When AlB2-type scandium diboride (P6/mmm, no. 191) is calculated with rSCAN, the volume is 10 Å³ per atom. Measurements on ScB2 (P6/mmm) find a volume of 10.08 Å³/atom (diffraction).

We ran r2SCAN on LaYCu2Sb4 (P4mm) (+1.2% uniaxial strain along [100]) and found that its volume is 24 Å³ per atom.

When ordered Sn0.25Si0.25Ge0.5 (P3m1, no. 156) (+1% equibiaxial strain in (0001)) is calculated with LDA, the volume is 25 Å³ per atom.

When Na3NbO8 (I-42m, no. 121) is calculated with PBE, the volume is 13 Å³ per atom.